Calculated properties

Crystal & Symmetry & System & experimental value & Theory & Remark & Result \\
\hline
LaSi$_{3}$Ge$_{2}$ & Imm2 & - & - & DFT (PBEsol) & - & bulk modulus B 85 GPa \\
Ga$_{2}$Ru$_{3}$Ta & P4/mmm & - & - & r2SCAN+SOC & - & E$_{form}$ -0.50 eV atom⁻¹ \\
tetragonal barium peroxide & - & - & - & hybrid DFT (HSE06) & - & computed E$_{gap}$ 3.82 eV \\
ordered W$_{0.8}$Mo$_{0.2}$C & Amm2 & - & - & DFT (r2SCAN) & - & density of states N(E) averaged over approximately E$_{F}$ ± 0.2 eV 0.145 states/eV per atom \\
CoNiAg4 & P4/mmm & - & - & EAM (force field) & - & minimum optical phonon frequency ω$_{min}$ at the Γ point (imaginary modes negative) 64.86 cm^-1 \\
Ga$_{2}$HgSeTe$_{3}$ & P1 & - & - & vdW-DF-cx & - & hole eff. mass (directional harmonic avg.) 0.164 m_0 \\
B2 PdMn & Pm$\bar{3}$m & under biaxial strain of -2.4% in the (001) plane & - & DFT (r2SCAN) & not the ground state & density 8.860 g/cm³; ⟨d$_{NN}$⟩ 2.702 Å; shortest center-to-vertex distance in the Pd coordination polyhedron 2.702 Å; first-shell Pd bond distance (max.) 2.702 Å; lattice strain perpendicular to the (001) planes 5.466 % \\
Mg$_{2}$BaN$_{2}$ & P$\bar{3}$m1 & under 9 GPa & - & r2SCAN0 & - & computed E$_{gap}$ 2.78 eV \\
BaSi2 & P4332 & -2% biaxial strain in the (111) plane & BaSi2 (orthorhombic, Pnma): highest zone-centre phonon 486 cm⁻¹ (film, Raman microscopy) & DFT (r2SCAN) & without LO-TO splitting & top zone-centre optical mode 382 cm^-1 \\
ordered Sc$_{3}$Si$_{0.5}$Ge$_{0.5}$C & Fm$\bar{3}$m & - & - & WC & - & density of states N(E) averaged over approximately E$_{F}$ ± 0.2 eV 0.475 states/eV per atom \\
ordered AlTe$_{0.25}$Se$_{0.25}$S$_{0.5}$ & R3m & - & - & r2SCAN+D3(BJ) & - & minimum optical phonon frequency ω$_{min}$ at the Γ point (imaginary modes negative) 21.57 cm^-1 \\
GaNaCs$_{2}$Cl$_{6}$ & Fm$\bar{3}$m & - & - & GW (G₀W₀@r2SCAN) & - & computed E$_{gap}$ 5.81 eV \\
ordered Mg$_{0.25}$Zn$_{0.75}$Se$_{0.75}$Te$_{0.25}$ & Pmm2 & - & - & DFT (PBEsol) & - & mean atomic volume 24.6 Å^3/atom \\
ordered Cs$_{0.5}$K$_{0.5}$Br & R$\bar{3}$m & under 2 GPa & - & HSE12 & - & computed E$_{gap}$ 6.09 eV \\
SnCdGePAs & P1 & - & - & r2SCAN+SOC & - & mean atomic volume 24.1 Å^3/atom \\
sulvanite-type copper tantalum telluride & - & - & - & DFT (r2SCAN) & without LO-TO splitting & top zone-centre optical mode 225 cm^-1 \\